Task: estimate the DFT-r2SCAN result for the (001) surface of InCl in Cmcm (9.0 Å film).
Answer: average nearest-neighbor distance 2.801 Å, z_max − z_min of the slab's atomic positions 6.415 Å and smallest interatomic separation 2.729 Å

Experiment gives Cu2SnS3 (Cc) an ionisation energy of 5.18 eV (powder, photoemission yield spectroscopy).
Q: What does DFT-PBE give for the (010) surface of Cu2SnS3 in Cc (17.4 Å film)?
A: The ionization potential (IP) is 4.91 eV.